Simulation summary

LiTiPd2 (space group Fm-3m); r²SCAN; calculated band gap Eg: 0.00 eV
Ga3AsP2 (space group #44); r²SCAN; m*_DOS,e: 1.12 m_e; electron effective mass in the lightest direction: 0.26 m_e; largest principal value of the conduction-band effective mass tensor: 0.37 m_e; energy of the next band above the CBM at the same k-point, relative to the CBM: 0.61 eV; density of states effective mass of holes mdh: 0.734 m_e; hole effective mass in the lightest direction: 0.235 m_e
TaNi2 (space group I4/mmm); GGA-PBE; V/N: 13.3 Å³/atom [experimental value: volume 13.23 Å³/atom (diffraction)]
LiBeP (space group #186); r²SCAN+rVV10; net magnetization: 0.00 Bohr magnetons per atom
NaCl-type gallium nitride; r²SCAN+rVV10; crystallographic density Dx: 7.46 g/cm³; energy above the convex hull of competing phases: 447 meV atom⁻¹; cohesive energy of the solid: 4.18 eV/atom [experimental value: GaN (P63mc): cohesive energy 204.8 kcal/mol; GaN (wurtzite, P63mc): density 6.1 g/cm³ (300 K)]
Ti2N2IBr (space group #25); HSE; calculated band gap Eg: 0.63 eV
NbSi (space group #63); GGA-PBEsol; net magnetization: 0.00 Bohr magnetons per atom
V3GaC2 (space group P63/mmc); r²SCAN; hyperbolic bandwidth: 0.00 eV; chroma √(a*² + b*²): 1; CIELAB L*: 75; a* value: 1; b* component in CIE L*a*b* color space: 0.00; minimum ħω_p over polarizations: 1.88 eV
ilmenite-type ZnGeO3 (space group R-3), gap: HSE06, wavelength: 589, thickness: 500; r²SCAN; calculated Kane energy EP of the lowest direct interband transition: 0.00 eV
Y6NiCu5Si6 (space group P-62m), wavelength: 633, thickness: 10; PBEsol, for the best-conducting or the mean polarisation (remark: above a zero of ε1 at 0.41 eV that is too damped to count); lowest plasmon energy for the most conductive or the average polarisation: 14.71 eV
TaFe2 (space group #139); r²SCAN; calculated band gap Eg: 0.00 eV [experimental value: TaFe2 (P63/mmc): band gap 0 eV (metallic, no gap)]
Pd2SnPo (space group #187), wavelength: 633, thickness: 10; GGA-PBE; chroma √(a*² + b*²): 11; solar absorption efficiency of a flat surface: 33 %; T_vis (10 nm film): 27 %; hyperbolic bandwidth: 0.00 eV
Cs7S4I8 (space group C222); r²SCAN+rVV10; net magnetization: 0.00 Bohr magnetons per atom
AuGeAs2Te5 (space group #10); r²SCAN+rVV10; net magnetization: 0.00 Bohr magnetons per atom
Rb2LiYBr6 (space group #87); r²SCAN; E_form: -2.05 eV/atom
Ca3Y(BO3)3 (space group #8); r²SCAN; V/N: 12.2 Å³/atom